rVV10 run on β-Ge3N4 in P63/m finished: calculated band-gap energy = 1.5 eV
G₀W₀@r2SCAN run on Cs₂Hg₃S₄ in Ibam, lattice parameters and atomic positions from r2SCAN+rVV10 finished: calculated band-gap energy = 3.3 eV [expt.: band gap 2.8 eV]
r2SCANh run on VOCl (vanadium(III) oxide chloride) in Pmmn finished: calculated band-gap energy = 2.3 eV [expt.: optical gap 2.1 eV (roughly, at an unstated temperature, by optical absorption, on thin flakes)]
PBEsol run on Zn₂MoO₄(SeO₃) in P2₁ finished: calculated band-gap energy = 3.7 eV
G₀W₀@r2SCAN run on orthorhombic lanthanum gallium oxide in Pnma, geometry optimized with r2SCAN finished: calculated band-gap energy = 5.8 eV [expt.: band gap 4.4 eV]
revPBE+D3 run on LiTi₂O₄ spinel finished: calculated band-gap energy = 0.0 eV
LC-ωPBE run on Cs₂CuNbSe₄ in Fddd, lattice parameters and atomic positions from r2SCAN+rVV10 finished: calculated band-gap energy = 7.2 eV
B3LYP run on RbPb₂Cl₅ in P2₁/c, lattice parameters and atomic positions from r2SCAN+rVV10 finished: calculated band-gap energy = 5.0 eV [expt.: band gap 4.83 eV (monoclinic)]
HSE06 run on Eu₂O₂(SO₄) (europium oxysulfate) in C2/c finished: calculated band-gap energy = 3.0 eV
vdW-DF3-opt2 run on Bi₄Si₃O₁₂ (bismuth orthosilicate) in I-43d finished: calculated band-gap energy = 4.0 eV [expt.: optical gap 4.35 eV (single crystal, transmission cut-off wavelength)]
LC-ωPBE run on Fe2B2O5 in P-1, on the r2SCAN+U structure finished: calculated band-gap energy = 9.4 eV [expt.: band gap 3.6 eV (absorption edge from diffuse reflectance)]
B3LYP run on Tl₂TeI₆ in P2₁/c (remark: it relaxed far from the starting structure) finished: calculated band-gap energy = 2.9 eV [expt.: optical gap 1.47 eV (optical)]
HSE06+D3 run on CsErZnTe₃ in Cmcm (remark: 4f levels left out) finished: calculated band-gap energy = 1.9 eV [expt.: band gap 2.12 eV (orthorhombic, approximate)]
optB88-vdW run on KNb₃O₈ (potassium triniobate) in Cmcm finished: calculated band-gap energy = 2.6 eV [expt.: band gap 3.7 eV (powder)]
BEEF-vdW run on monazite-type strontium selenate finished: calculated band-gap energy = 3.7 eV
HSEsol run on Ba₂BiInSe₅ in Cmc2₁ finished: calculated band-gap energy = 1.7 eV [expt.: band gap 1.4 eV]
r2SCAN0 run on tetragonal thallium monoselenide in I4/mcm, lattice parameters and atomic positions from r2SCAN+rVV10 finished: calculated band-gap energy = 1.2 eV [expt.: band gap 0.74 eV (298 K)]
optB88-vdW run on α-lithium ferrophosphate finished: calculated band-gap energy = 0.5 eV
HSE06 with spin-orbit coupling run on IrS2 in Pnma, on the r2SCAN structure finished: calculated band-gap energy = 1.1 eV [expt.: optical gap 0.9 eV (298 K)]
HSE06, corrected for spin-orbit coupling run on rhombohedral caesium germanium iodide finished: calculated band-gap energy = 1.4 eV [expt.: band gap 1.6 eV]
MS2 run on NH₆AsO₄ (ADA) in I-42d finished: calculated band-gap energy = 4.9 eV
LAK run on Tl₃CuNb₂Se₁₂ in P2₁/c finished: calculated band-gap energy = 1.4 eV
HSE06 with spin-orbit coupling run on CsLaP4O12 in P21, on the r2SCAN structure finished: calculated band-gap energy = 7.2 eV
LC-ωPBE run on hexagonal lanthanum oxysulphide, geometry optimized with r2SCAN finished: calculated band-gap energy = 9.2 eV